Computed values

CrLaKO3 [C2, #5] by DFT (r2SCAN) => largest atomic spin magnetic moment 2.638 Bohr magnetons
Co2ZnMgF10 [C2, #5] by WC => largest atomic spin magnetic moment 2.953 Bohr magnetons
Ni3SO6 [R3, #146], (0001) biaxial strain, ε = +1.5% by LDA+U (remark: not the ground state) => largest atomic spin magnetic moment 1.706 Bohr magnetons
MnCd2MgS4 [Pm, #6], strained +3.6% in shear between [100] and [001] by DFT (PBE) => largest atomic spin magnetic moment 4.192 Bohr magnetons
FeTlCs2F6 [Fm-3m, #225] by DFT (r2SCAN) => largest atomic spin magnetic moment 4.270 Bohr magnetons
RuZrSr2O6 [P4/mmm, #123] by hybrid DFT (HSE06) => largest atomic spin magnetic moment 0.606 Bohr magnetons
FeV4S8 [F-43m, #216] by hybrid DFT (HSE06) => largest atomic spin magnetic moment 3.791 Bohr magnetons
NiClBr [R3m, #160] by rev-vdW-DF2 => largest atomic spin magnetic moment 1.381 Bohr magnetons
NiCs6O4 [P6_3mc, #186] by PBE+U => largest atomic spin magnetic moment 1.780 Bohr magnetons
CrGeTe3 [R-3, #148] by r2SCANh => largest atomic spin magnetic moment 3.396 Bohr magnetons [experiment: ordered moment = 3 μB (layered van der Waals crystal, ferromagnetic, single crystal, for Cr, 10 K, magnetization)]
IrSrBa2O6 [Fm-3m, #225], ε_[001] = -2%, uniaxial by DFT (PBEsol) (remark: not the ground state) => largest atomic spin magnetic moment 0.000 Bohr magnetons, E_strain 5.036 meV atom⁻¹, tension-positive uniaxial stress -4.910 GPa
Gd2O2Se [I4/mmm, #139] by DFT (r2SCAN) => largest atomic spin magnetic moment 6.754 Bohr magnetons